Simulation summary

DFT-PBE gives HfTiGe2Si2 in F222 ((001)-plane biaxial strain: -2.4%) a volume of 16 Å³/atom.
SCAN predicts that NiRhZnSi in F-43m (at 6 GPa) has a volume of 12 Å³/atom.
DFT (LDA) predicts that In3GaTeSe3 in Cm (+1% strain applied along the [001] axis) has a volume of 29 Å³/atom.
DFT-PBEsol predicts that MgCuO2 in P3m1 (P3m1 configuration, 25% heteroatomic pairs) has a volume of 12 Å³/atom.
DFT (LDA) gives lanthanum hexaboride in Pm-3m (at 8 GPa) a volume of 9 Å³/atom. In the lab, LaB6 (Pm-3m) at ambient pressure shows a volume of 10.26 Å³/atom (diffraction).
PET-OMat-S (machine-learned potential) predicts that K2TiWO6 in P4/mmm has a volume of 13 Å³/atom.
PET-MAD-S 1.6+D3(BJ) (machine-learned potential) predicts that In4AlSb5 in R3m has a volume of 33 Å³/atom.
rev-vdW-DF2 predicts that YNbSe2Te2 in P-6m2 (at 4 GPa) has a volume of 25 Å³/atom.
GFN1-xTB (tight binding) predicts that Sn3SiGe4 in Cm ((001)-plane biaxial strain: +1%) has a volume of 27 Å³/atom.
PET-OMat-S+D3(BJ) (machine-learned potential) gives InGa3Se3S in P3m1 (at 2 GPa) a volume of 23 Å³/atom.
DFT-PBEsol gives tungsten mononitride in P63/mmc a volume of 10 Å³/atom. In the lab, WN (P-6m2) shows a volume of 10.23 Å³/atom (diffraction).
DFT-PBE gives AgAu2 in Cmcm ((001)-plane biaxial strain: -0.5%) a volume of 18 Å³/atom.
DFT-PBEsol gives AlGaN2 in P4/mmm a volume of 9 Å³/atom.
DFT-PBEsol gives Au2CuIn3Sn6 in P3m1 a volume of 24 Å³/atom.
DFT-PBEsol gives nickel monoaluminide in R-3m ((0001)-plane biaxial strain: +3%) a volume of 13 Å³/atom. Experimentally, unstrained NiAl (Pm-3m) has a volume of 11.96 Å³/atom (diffraction).
DFT-PBEsol gives β-tin monosulfide in Cmcm a volume of 23 Å³/atom. Experimentally, SnS (Pnma) has a volume of 24.19 Å³/atom (diffraction).